Computed values

Ag4Fe2GaSi (space group R-3m) by PBE → magnetic moment 0.76 μB per atom
Ge2HfNi (space group Pmn2_1) by LAK (remark: doubtful: it includes the strain energy of another functional's geometry) → ΔEf -0.20 eV/atom
AuInMn2 (space group P4/mmm) by r2SCAN → density of electronic states g(E) within roughly 0.4 eV on either side of the Fermi level 0.409 states/eV per atom, maximum spin magnetic moment on a single atom 4.037 Bohr magnetons
SeSnTe (space group P-3m1) by r2SCAN+D3(BJ) → ΔEf -0.12 eV/atom
Al2CS (space group R3m), -0.5% uniaxial strain along [1-100] by PET-OMAD-S (machine-learned potential) → volume 15.3 Å^3/atom
In2AuSb3 (space group P-3m1) by vdW-DF-C09 → density of electronic states g(E) within roughly 0.2 eV on either side of the Fermi level 0.533 states/eV per atom
BaPd2P2 (space group P4/mmm) by r2SCAN → volume 20.9 Å^3/atom
BaCCd2Te (space group P3m1) by LDA → volume 24.1 Å^3/atom
potassium metaantimonate (KSbO3) (space group Pnma), (100) plane strained biaxially by -2.4% by PBEsol → longest Sb–X distance (X = first-shell neighbor) 1.984 Å, (100) out-of-plane strain 1.266 %
HfZrN2 (space group P4/mmm) by PET-OMat-S (machine-learned potential) → GH 131.7 GPa, aggregate Young's modulus Y (VRH) 335.4 GPa, C11 413.2 GPa, C12 208.7 GPa, C13 118.7 GPa, C33 503.5 GPa
orthorhombic dinickel germanide, (100) plane strained biaxially by -1% by r2SCAN → theoretical band-gap energy 0.00 eV
fluorite cadmium fluoride, (001) plane strained biaxially by -2.4% by MACE-MPA-0 (machine-learned potential) → strain-induced change in total energy 8.128 meV per atom, mean biaxial stress (tension positive) -3.973 GPa
Ca2O6SnTi (space group Amm2) by PBE (remark: without LO-TO splitting) → highest phonon wavenumber at q = 0 (without LO–TO splitting) 791 1/cm
sphalerite-type cadmium selenide by r2SCAN → volume 28.8 Å^3/atom; vs lab value: CdSe (P63mc): volume = 28.05 Å³/atom (diffraction)
InScSe3 (space group P6_3/mmc) by LDA → volume 25.6 Å^3/atom
MgPbSSe (space group Pm) by rev-vdW-DF2 → volume 24.8 Å^3/atom
Al9NbTaTi (space group Fmm2) by PBE → volume 16.0 Å^3/atom
ordered Sc0.5Al0.5N (space group I4_1/amd), (001) plane strained biaxially by -0.8% by SevenNet-0 (machine-learned potential) → volume 10.1 Å^3/atom
GeTe (space group F-43m) by PBE0 (remark: doubtful: it includes the strain energy of another functional's geometry) → energy difference ΔE vs. the rock salt (B1) structure 276.9 meV per atom
ordered Ta1.5Nb0.5O5 (space group Pm), (100) plane strained biaxially by +1.5% by PET-OMAD-S (machine-learned potential) → strain-induced change in total energy 8.266 meV per atom, mean biaxial stress (tension positive) 6.444 GPa
ordered Cd0.8Hg0.2Se (space group I-4m2), (100) plane strained biaxially by +3% by rVV10 → theoretical band-gap energy 0.00 eV
cubic RbPbBr3 (space group Pm-3m) by PBE → a 5.984 Å, ρ_calc 4.125 g/cm³, mean nearest-neighbor separation 3.240 Å, minimum distance from Rb to its nearest neighbors 4.231 Å, longest Rb–X distance (X = first-shell neighbor) 4.231 Å
K2O10V3Y2 (space group I4/mmm) by PBE+U → a 3.903 Å, c lattice constant 28.63 Å
ordered In0.5Ga0.5P0.5As0.5 (space group I2_12_12_1), uniaxial strain ∥ [010]: -1% by PBEsol → hole conductivity effective mass (directional harmonic mean) 0.074 m0, strain-induced change in total energy 0.516 meV per atom, applied uniaxial stress (σ > 0 for tension) -0.646 GPa
stannous chloride (SnCl2), two-dimensional crystal by PBE → in-plane ⟨Y2D⟩ 16.18 N/m
NbW2MoS8 (space group P3m1) by PBE+D3(BJ) → ΔEf -1.02 eV/atom
barium fluoride (BaF2) (space group Fm-3m), using the SrF2 cell parameters by PBEsol → theoretical minimum direct band gap 7.523 eV; vs lab value: unstrained BaF2 (fluorite, Fm-3m): smallest direct gap = 11.0 eV (single crystal, Γ15-Γ1 interband transition, above exciton peak, reflection spectra)
Co2NiPdSi8 (space group C2/m) by MACE-MPA-0 (machine-learned potential) (remark: without LO-TO splitting) → highest phonon wavenumber at q = 0 (without LO–TO splitting) 352 1/cm
Al2B2O7Sr (space group R32) by r2SCAN+rVV10 (remark: doubtful) → hole conductivity effective mass (directional harmonic mean) 4.543 m0
Na2TaNbO6 (space group P4/mmm) by RPBE (remark: doubtful: it includes the strain energy of another functional's geometry) → ΔEf -2.41 eV/atom
Al4PAs3 (space group Cm) by SevenNet-0 (machine-learned potential) → volume 22.8 Å^3/atom
Co2NbPt (space group P4/mmm), uniaxial strain ∥ [110]: +2% by PET-OMat-S (machine-learned potential) → volume 13.5 Å^3/atom